## Sn2CSi in R3m, -0.5% biaxial strain in the (0001) plane
PBE results
V/N: 21.7 A^3/atom

## fluorite-type PtSn2 in Fm-3m, no. 225
LDA results
V/N: 22.0 A^3/atom
lab value: volume = 22.25 Å³/atom (diffraction)

## FeNi2 in Cmmm, no. 65, (100)-plane biaxial strain: -1.5%
PBE results
V/N: 11.0 A^3/atom

## CsLuSn2O6 in I-42m, no. 121
PBEsol results
V/N: 13.4 A^3/atom

## ordered Hf0.25Ti0.75Si in P2_1/m, no. 11, P21/m ordering, 30% unlike pairs
r2SCAN results
V/N: 15.3 A^3/atom

## InAl3S6 in Cm
PBEsol results
V/N: 19.9 A^3/atom

## rock-salt HfC in Fm-3m, -2% uniaxial strain along [001]
MACE-MPA-0 (machine-learned potential) results
V/N: 12.4 A^3/atom

## ordered Ta0.5Nb0.5W in C2/m, no. 12, C2/m ordering, 44% unlike pairs
PET-MAD-S 1.6 (machine-learned potential) results
V/N: 16.9 A^3/atom

## ordered Si2.5Ge0.5C2 in Cm, no. 8, ε_[100] = -0.5%, uniaxial
PBE results
V/N: 12.1 A^3/atom

## Ba2TiSnO6 in P4/mmm, no. 123, (001)-plane biaxial strain: +0.8%
rigid-ion Morse (force field) results
V/N: 13.5 A^3/atom

## ZrTi3Si4 in Pm, at 2 GPa
LDA results
V/N: 14.7 A^3/atom

## PdMnSbBi in P3m1, +1.5% biaxial strain in the (0001) plane
PBEsol results
V/N: 21.2 A^3/atom

## ZrTi2N3 in Immm, no. 71, (001)-plane biaxial strain: -2%
MACE-MPA-0 (machine-learned potential) results
V/N: 10.3 A^3/atom

## Ge2Bi2Te5 in R3m, no. 160
LDA results
V/N: 30.3 A^3/atom

## CoMgAl4O8 in F-43m, no. 216
PET-OMat-S (machine-learned potential) results
V/N: 9.8 A^3/atom

## Nb6CP5 in P2/m
PET-OMat-S (machine-learned potential) results
V/N: 15.8 A^3/atom

## SnGeO2 in P4/nmm, +0.75% biaxial strain in the (001) plane
LDA results
V/N: 15.1 A^3/atom

## In3P2As in P3m1, no. 156
SevenNet-l3i5 (machine-learned potential) results
V/N: 27.5 A^3/atom

## BiSbS3 in C2, no. 5
CHGNet 0.3.0 (machine-learned potential) results
remark: doubtful: it relaxed to a cell whose proportions differ from the given one's by over 8%
V/N: 26.3 A^3/atom

## Hf2Ti3SiCN3 in Imm2, no. 44, under 3 GPa pressure
PBE results
V/N: 12.6 A^3/atom

## InGaSeTe in R3m, no. 160
RPBE+D3 results
V/N: 30.7 A^3/atom

## GaAlN2 in P3m1, P3m1 order with 25% unlike pairs
PBE results
V/N: 11.2 A^3/atom

## GeSiCSn in P3m1, no. 156
PET-MAD-S 1.6 (machine-learned potential) results
V/N: 18.4 A^3/atom

## Al2AsP in R3m, +1% biaxial strain in the (11-20) plane
PBEsol results
V/N: 22.0 A^3/atom

## PdNi3Ti2Si2 in Pmm2
PBEsol results
V/N: 12.4 A^3/atom

## In3Al4P3As4 in R3m, no. 160, under 3 GPa pressure
PBE+D3(BJ) results
V/N: 23.3 A^3/atom

## Mo3ReS4Te4 in Pm, no. 6, under 2 GPa pressure
rev-vdW-DF2 results
V/N: 20.4 A^3/atom

## AlGa2P3 in Imm2, no. 44, under 8 GPa pressure
PBEsol results
V/N: 18.7 A^3/atom

## Ca3AsSb in Pm-3m, no. 221
r²SCAN+rVV10 results
V/N: 32.6 A^3/atom

## Ga4Te2SeS in P3m1, no. 156, ε_[11-20] = -2.4%, uniaxial
MACE-MPA-0+D3(BJ) (machine-learned potential) results
V/N: 26.1 A^3/atom

## Sr2CuCoO6 in P4/mmm, no. 123, ε_[100] = +2%, uniaxial
PBEsol results
V/N: 11.1 A^3/atom

## ordered Sc0.5Ga0.5N in P4/mmm, no. 123
PBEsol results
V/N: 10.4 A^3/atom